Computed values

When monoclinic K3Ag2AuF6 (C2/m, no. 12) is calculated with HSE06 hybrid DFT, the calculated E_gap is 4.18 eV.
When hexagonal YNiRh (P-6m2, no. 187) is calculated with DFT (PBEsol), the mean Fermi velocity ⟨v_F⟩ is 1.611 10⁵ m/s, the Voigt–Reuss–Hill shear modulus is 45.68 GPa, the Young's modulus E in the Hill approximation is 122.2 GPa, the elastic constant C11 is 236.0 GPa, the elastic constant C12 is 149.1 GPa and the elastic constant C13 is 76.88 GPa.
When tetragonal CsRb3S2 (P-4m2, no. 115) is calculated with DFT (PBEsol), the formation energy is -1.05 eV per atom.
When monoclinic sodium aurate (C2/m, no. 12) is calculated with r2SCAN meta-GGA, the calculated E_g^dir is 1.968 eV.
When monoclinic TaNbPt2Au8 (C2/m, no. 12) is calculated with SG4, the formation energy is -0.10 eV per atom.
When cubic YScAuAg (F-43m, no. 216) is calculated with vdW-DF3-opt1, the lowest zone-centre optic mode frequency (negative when imaginary) is 58.83 cm^-1.
We ran HSE06 hybrid DFT on CsCaTlF4 (I4mm) and found that its formation energy is -3.01 eV per atom.
When trigonal zinc monoxide (P3m1, no. 156) is calculated with rigid-ion Morse (force field), the average volume per atom is 11.7 Å^3/atom. In experiments on ZnO (P63mc), the volume is 11.90 Å³/atom (293 K, diffraction).
We ran r2SCAN meta-GGA on tetragonal Cr6ZnSi (P4/mmm, no. 123) (remark: doubtful) and found that its average volume per atom is 13.1 Å^3/atom.
We ran r2SCAN meta-GGA on cubic HgYAuGa (F-43m, no. 216) and found that its lowest zone-centre optic mode frequency (negative when imaginary) is 80.24 cm^-1.
We ran HSE06 hybrid DFT on tetragonal BaLi2Se2 (I4/mmm, no. 139) and found that its formation energy is -1.72 eV per atom.
We ran WC on PtAu4 (I4/m) (remark: doubtful) and found that its density of states N(E) averaged over approximately E_F ± 0.4 eV is 0.387 states/eV per atom.